DFT results

Sn2MoO7 (space group No. 14)
functional: r²SCAN+rVV10
volume: 11.8 Å³ per atom

Zn2Nb2Se5 (space group P21/c)
functional: r²SCAN+rVV10
volume: 21.6 Å³ per atom

FeAlGe2 (space group No. 164)
functional: r²SCAN
volume: 17.9 Å³ per atom

NiHf2GeTe5 (space group R3m)
functional: r²SCAN+rVV10
volume: 28.3 Å³ per atom

Ti6CrTe (space group Pm-3)
functional: r²SCAN
volume: 17.2 Å³ per atom

CaPd6TiSe2S6 (space group No. 148)
functional: r²SCAN
volume: 18.4 Å³ per atom

BeWN2 (space group No. 160)
functional: r²SCAN
volume: 8.9 Å³ per atom

α-Sr2CrO4 (space group No. 139)
functional: r²SCANh
volume: 12.9 Å³ per atom
experimental value: Sr2CrO4 (Pna21): volume = 14.80 Å³/atom (diffraction)

Li2CoSn5 (space group No. 122)
functional: r²SCAN
volume: 24.7 Å³ per atom

Ni3IrO5 (space group No. 31)
functional: r²SCAN+U
volume: 9.7 Å³ per atom

Rh(CO2)(CO3) (space group No. 143)
functional: HSE06+D3
volume: 13.4 Å³ per atom

Pb2TiO4 (space group No. 36), NM calculation
functional: r²SCAN+U+rVV10
volume: 14.6 Å³ per atom